First-principles data

Within PBEsol, a 2D form of ZrTe$_2$ (zirconium ditelluride) (ε = +1% along the shortest lattice translation, zero transverse strain) is found to have a lowest zone-centre optic mode frequency (negative when imaginary) of 96.81 1/cm.
monoclinic Ni$_2$Ru$_2$GeSi$_3$ (Pm, monoclinic) was studied in PW91, where its density of states N(E) averaged over approximately E$_F$ ± 0.2 eV equals 0.366 states/eV per atom.
Within PBEsol, monoclinic AlIn$_5$P$_6$ (Cm, monoclinic) (uniaxial strain ε = -2% along [001]) is found to have a longest P–neighbour distance in the first coordination sphere of 2.554 Å and a mean transverse normal strain of 0.559 %.
monoclinic Zn$_5$CdO$_6$ (Cm, monoclinic) (-4.5% (010) biaxial strain, out-of-plane dimension fixed) was studied in PBE, where its avg. in-plane stress (+ = tension) equals -14.31 GPa.
orthorhombic TiZr$_2$HfO$_8$ (Pmm2, orthorhombic) was studied in RPBE (remark: doubtful: it includes the strain energy of another functional's geometry), where its enthalpy of formation equals -3.23 eV/atom.
Within PET-MAD-S 1.6 (machine-learned potential), monoclinic NbTi$_3$Hf$_2$N$_6$ (C2/m, monoclinic) ((001) in-plane biaxial strain of +1%) is found to have a mean atomic volume of 10.7 A^3/atom.
V3NbC4 (P4/mmm) (on the lattice of Ta3NbC4) was studied in rev-vdW-DF2, where its density of states N(E) averaged over approximately E$_F$ ± 0.2 eV equals 0.656 states/eV per atom.
Within rev-vdW-DF2, Ge2SbAuTe5 (P3m1) (+2% biaxial strain in the (0001) plane, other dimensions held) is found to have a density of states N(E) averaged over approximately E$_F$ ± 0.2 eV of 0.665 states/eV per atom, a total energy per atom referenced to zero strain of 8.080 meV atom⁻¹ and an avg. in-plane stress (+ = tension) of 2.215 GPa.
Experiment gives LiAsSe2 (Cc) a band gap of 1.06 eV (powder). Within HSE06@PBE, beta-LiAsSe$_2$ is found to have a theoretical VBM–CBM gap of 1.20 eV.
trigonal Cd$_2$MgSSe$_2$ (P-3m1, trigonal) was studied in PBE, where its second-order elastic constant C$_{13}$ equals 42.45 GPa, its second-order elastic constant C$_{33}$ equals 108.5 GPa, its second-order elastic constant C$_{44}$ equals 32.18 GPa, its Poisson's ratio ν$_H$ in the Hill approximation equals 0.280, its v$_L$ (polycrystal) equals 4.421 km/s and its polycrystalline transverse sound velocity equals 2.444 km/s.
monoclinic SnGeSiTe$_6$ (Cc, monoclinic) was studied in RPBE (remark: doubtful: it includes the strain energy of another functional's geometry), where its enthalpy of formation equals -0.02 eV/atom.
monoclinic GeSi$_5$N$_8$ (Pm, monoclinic) ((010) in-plane biaxial strain of -1%) was studied in r²SCAN, where its longest Si–neighbour distance in the first coordination sphere equals 1.749 Å and its ε$_{zz}$ (z normal to the (010) plane) equals 0.423 %.